DFT results

When ZrPtSi2 in Pmn21 is calculated with r²SCAN (remark: doubtful: it includes the strain energy of another functional's geometry), the formation energy is -0.73 eV/atom. We ran PBEsol on trigonal Al3As2Sb in P3m1 and found that its formation energy is -0.30 eV/atom. When orthorhombic CaMgF4 in Cmc2_1 is calculated with PBE+D3, the formation energy is -3.85 eV/atom. When orthorhombic Ga5BAsSb5 in Pmm2 is calculated with PET-OMat-S (machine-learned potential), the formation energy is 0.02 eV/atom. When brownmillerite Sr2MnGaO5 is calculated with PBE+U, the formation energy is -2.67 eV/atom. We ran PET-OMat-S (machine-learned potential) on CrMoN2 in P-3m1 and found that its formation energy is -0.51 eV/atom. We ran LDA on CuAu-ordered GaAlN2 in P-4m2 and found that its formation energy is -1.45 eV/atom. When orthorhombic Pb3ZrRu2O9 in Cmmm is calculated with PBEsol, the formation energy is -1.53 eV/atom. We ran r²SCAN on orthorhombic SnWO5 in Amm2 (remark: doubtful: it includes the strain energy of another functional's geometry) and found that its formation energy is -1.95 eV/atom. When hexagonal NaGaSeTe in P-6m2 is calculated with LDA, the formation energy is -0.16 eV/atom. When monoclinic TiTa2W2Cr in C2/m is calculated with r²SCAN, the formation energy is -0.02 eV/atom. When Li2Be2GeS in P4mm is calculated with PBE, the formation energy is -0.41 eV/atom. When hexagonal Ir2Si in P6_3/mmc is calculated with PBE, the formation energy is -0.31 eV/atom. When trigonal ZrTe2 in P-3m1 is calculated with PBE+D3(BJ), the formation energy is -0.89 eV/atom. As measured, it has a formation enthalpy of -294.1 kJ/mol, or -1.016 eV/atom (powder, 298.15 K, fluorine combustion calorimetry). When tetragonal WGeSi in I4mm is calculated with PBEsol, the formation energy is -0.21 eV/atom. We ran PBE on tetragonal InVO4 in I4_1/a (remark: doubtful: it includes the strain energy of another functional's geometry) and found that its formation energy is -1.92 eV/atom. When Ge2CO6 in C222 is calculated with r2SCAN+D3(BJ) (remark: doubtful: it includes the strain energy of another functional's geometry), the formation energy is -1.35 eV/atom. When GaB3N2P2 in Cm is calculated with rev-vdW-DF2, the formation energy is -0.34 eV/atom. We ran MACE-MPA-0 (machine-learned potential) on monoclinic Rh2AgCu3 in Pm and found that its formation energy is 0.10 eV/atom. When hexagonal GeSb4Te7 in P-3m1 is calculated with vdW-DF-cx (remark: doubtful: it includes the strain energy of another functional's geometry), the formation energy is -0.14 eV/atom. Experiment gives it a formation enthalpy of -135.32 kJ/mol (layered tetradymite-like, 298 K, silver-saturated, extrapolated from 455-505 K, EMF of galvanic cells). When hexagonal Nb3Co3Ge2Si in P-62m is calculated with PBEsol, the formation energy is -0.55 eV/atom. When rhombohedral ordered In0.2Al0.8P in R3m is calculated with PBEsol, the formation energy is -0.48 eV/atom. We ran PET-OMAD-S (machine-learned potential) on tetragonal CsPbClBr2 in P4/mmm and found that its formation energy is -1.43 eV/atom. We ran rev-vdW-DF2 on monoclinic CrTaTe4 in P2/m and found that its formation energy is -0.22 eV/atom.